DFT results

[r2SCAN] ferroelectric sodium nitrite (remark: doubtful): lattice constant a = 3.457 Å, shortest distance from Na to its first shell of neighbours = 2.425 Å [observed: a = 3.518, b = 5.382, c = 5.535 Å (120 K, on the paper's own axes)]
[PBEsol] dibarium nitride (space group R-3m, no. 166): energy of formation = -0.53 eV per atom
[r2SCAN] alpha-Ta2C (space group P-3m1), at 9 GPa: resistivity times mean free path, ρλ (along c) = 19.21 10⁻¹⁶ Ω m²
[PBE] L10 GaTi: volume = 15.8 Å³ per atom